Calculated properties

DFT (PBEsol) run on Mn2Pb [P63/mmc] finished: DOS near E_F (about ±0.4 eV) = 0.894 states/eV per atom, spin polarization near the Fermi level = -32.27 %, Hill shear modulus = 30.56 GPa, E_VRH = 82.39 GPa, elastic constant C11 = 150.6 GPa, elastic constant C12 = 118.7 GPa
DFT-LDA run on PbSn4S5 [C2/m] finished: average volume per atom = 23.4 Å³ per atom
TPSS run on CsNa2Bi [Pmmn], uniaxial strain ∥ [010]: -1.5% (remark: doubtful: the gap is so narrow that the bands may be crossed or inverted) finished: calculated E_g^dir = 0.134 eV
HSE06 hybrid DFT run on aluminum monoxycarbide (Al2CO) [P-4m2] finished: average volume per atom = 11.0 Å³ per atom
PET-OMAD-S (machine-learned potential) run on RuSn2 [I4/mcm] finished: lowest zone-center optical phonon frequency (negative if imaginary) = 79.24 cm-1
DFT (PBEsol) run on CdPb3Te4 [Pmm2], on the lattice of CdHg3Te4 finished: lowest zone-center optical phonon frequency (negative if imaginary) = -33.64 cm-1
WC run on Ru4Zn3NiP4 [P-43m] finished: calculated band gap E_g = 0.00 eV
DFT-LDA run on SrPdF6 [Fm-3m] finished: formation enthalpy = -2.49 eV/atom
r2SCAN meta-GGA run on Nb6RhPt [Pm-3] finished: average volume per atom = 17.1 Å³ per atom
PET-OMAD-S (machine-learned potential) run on NbNi3 [Pm-3n] (remark: without LO-TO splitting) finished: highest Γ-point phonon frequency = 368 cm-1
r2SCAN meta-GGA run on ordered TiPtNiIn0.5Al0.5 [P-4m2], ε = +1% along [001], all other strain components zero (remark: without LO-TO splitting) finished: highest Γ-point phonon frequency = 323 cm-1
PET-OMat-S (machine-learned potential) run on orthorhombic indium vanadate finished: average volume per atom = 14.4 Å³ per atom; vs expt.: volume 13.53 Å³/atom (diffraction)
DFT (PBEsol) run on Na2YGaS4 [I-4] (remark: doubtful: it relaxed to a cell whose proportions differ from the given one's by over 8%; without LO-TO splitting) finished: highest Γ-point phonon frequency = 340 cm-1
r2SCAN+D3(BJ)-ATM run on ordered AlP0.5Sb0.5 [Pmc21], uniaxial strain ∥ [001]: +2.4% (remark: doubtful) finished: average high-frequency dielectric constant = 9.044, orientationally averaged refractive index in the long-wavelength limit = 3.007
revTPSS run on RhPdO2 [R-3m], uniaxial strain ∥ [11-20]: -2% finished: calculated band gap E_g = 0.00 eV; vs expt.: unstrained RhPdO2 (R-3m): band gap 0 eV (metallic, no gap)
DFT (PBEsol) run on CaZn2PCl3 [Pm], constrained to the CaZn2PBr3 lattice (remark: without LO-TO splitting) finished: highest Γ-point phonon frequency = 370 cm-1
PBEsol on HSE06 bands + SOC run on half-Heusler TiIrSb finished: directionally averaged hole mobility at 300 K = 86.50 cm² V⁻¹ s⁻¹, μ_h along the stress axis at 300 K = 86.50 cm² V⁻¹ s⁻¹, mean hole mobility transverse to the applied stress at 300 K = 86.50 cm² V⁻¹ s⁻¹
GFN1-xTB (tight binding) run on InGaAl4P2As4 [Cm], ε_biax = +2% in the (100) plane finished: average volume per atom = 22.9 Å³ per atom
DD-r2SCANH run on BaSrBi2S5 [Cm] finished: calculated band gap E_g = 2.21 eV
DFT (PBEsol) run on ZnInPS [R3m], on the lattice of ZnGaPS finished: calculated E_g^dir = 0.851 eV
HSE06 hybrid DFT run on BaAu2P4 [Fddd], ε_biax = +2% in the (010) plane finished: calculated E_g^dir = 1.104 eV, strain-induced change in total energy = 2.760 meV per atom, ⟨σ_∥⟩ (tension positive) = 0.933 GPa
SevenNet-l3i5 (machine-learned potential) run on Al5Bi3Se3 [Pmm2] finished: Hill shear modulus = 10.77 GPa, E_VRH = 28.48 GPa, maximum phonon frequency at Γ (simulation cell) = 381.0 cm-1, Poisson's ratio ν_H in the Hill approximation = 0.322, longitudinal sound speed in the polycrystalline material = 2.911 km/s, transverse acoustic velocity v_T in polycrystalline form = 1.491 km/s
HSE06+BSE run on TeO2 [Fdd2] finished: binding energy of the lowest Q = 0 exciton = 0.621 eV, excitation energy of the lowest-lying bright excitonic state = 4.574 eV, BSE refractive index at 589 nm = 2.297; vs expt.: TeO2 (paratellurite, P41212): refractive index 2.41 (single crystal)
MACE-MPA-0 (machine-learned potential) run on Pd8Au2AlIn [P-1] finished: average volume per atom = 16.0 Å³ per atom